Simulation summary

GGA-PBE run on magnesium zinc oxide MgZn5O6 (Cm), neutral Zn vacancy defect (site 5 of 5), 36-atom supercell (remark: doubtful: the moment doesn't fit the electron count, so bands are partly filled on this k-mesh) finished: theoretical maximum gap around the Fermi energy = 1.382 eV, theoretical energy gap between occupied and unoccupied states = 0.000 eV
PBE0@PBE run on ordered In0.5Al0.5P (Pmc21) finished: theoretical maximum gap around the Fermi energy = 2.837 eV, theoretical energy gap between occupied and unoccupied states = 2.837 eV; vs experiment: In0.5Al0.5P (alloy, F-43m): smallest direct gap 2.61 eV (film, 6e+17 carriers per cm³, p-type cladding layer in laser structure, photoreflectance)
PBE+D3 run on InGaS2 (R3m) finished: theoretical maximum gap around the Fermi energy = 0.801 eV, theoretical energy gap between occupied and unoccupied states = 0.801 eV
HSE run on SnSSe (P2/m) finished: theoretical maximum gap around the Fermi energy = 1.488 eV, theoretical energy gap between occupied and unoccupied states = 1.488 eV; vs experiment: SnSSe (alloy, P-3m1): band gap 1.59 eV (nanostructure, diffuse reflectance)